HfIr3 (space group Pm-3m), neutral O interstitial, 32-atom cell, Hf-rich
functional: MACE-MPA-0 (machine-learned potential)
formation energy: 0.50 eV

PdNiGaAs (space group Pmn21), (010) surface, 5.6 Å film
functional: DFT (LDA)
remark: doubtful: it includes the strain energy of another functional's geometry
surface energy: 1.66 J/m2

Sc-Hf-Cu-Ag compound Sc₂Hf₂Cu₃Ag (space group I4mm)
functional: DFT-PBEsol
density: 8.999 g/cm³
mean distance to the nearest neighbour: 2.781 Å
lattice constant a: 4.565 Å
lattice constant c: 13.20 Å
mean distance from Cu to its 14 nearest neighbours: 2.996 Å
mean distance from Ag to its 14 nearest neighbours: 3.027 Å

zirconium hafnium oxide ZrHf₃O₈ (space group P2/m), Cl_{O} (site 3 of 4), substitution level 1/16
functional: r²SCAN+rVV10
computed gap between filled and empty levels: 0.000 eV

Al5Ga3PAs7 (space group Cm)
functional: DFT-PBE
volume: 23.3 Å³/atom

Hg₂SeTe(11-20) slab (space group R3m), 9.1 Å thick film
functional: RPBE
electron affinity: 4.17 eV

scandium aluminum nitride Sc₅Al₃N₈ (space group C2/m), neutral V_{Sc} (site 2 of 3), supercell of 32 atoms
functional: DFT-PBEsol
remark: doubtful
net spin moment of the cell: 0.321 μB
largest spin moment on one atom: 0.079 μB

zirconium titanium oxide ZrTiO₄ (space group I-4m2), (1 0 0) surface, 9.7 Å thick film
functional: r²SCAN+D3(BJ)
computed smallest direct gap: 3.080 eV
observed: bulk ZrTiO4 (alloy, Pbcn): band gap 3.65 eV (diffuse reflectance at room temperature)

In (space group P6₃/mmc), Sn_{In} (site 2 of 2), doped with 25% tin
functional: DFT-PBE
density of states within about 0.4 eV of the Fermi level: 0.478 states/eV per atom

MoSTe (space group Cm)
functional: r²SCAN+rVV10
computed widest gap near the Fermi level: 0.943 eV
computed gap between filled and empty levels: 0.943 eV

Pb₃Sn₂Se₂Te₃(0 1 0) slab (space group Imm2), 12.5 Å thick film
functional: DFT (LDA)
remark: doubtful: it includes the strain energy of another functional's geometry
surface energy: 0.31 J/m2

lithium aluminum bromide LiAlBr₄ (space group Cmmm), (1 0 0) surface, 12.6 Å thick film
functional: PW91
ionization potential: 6.19 eV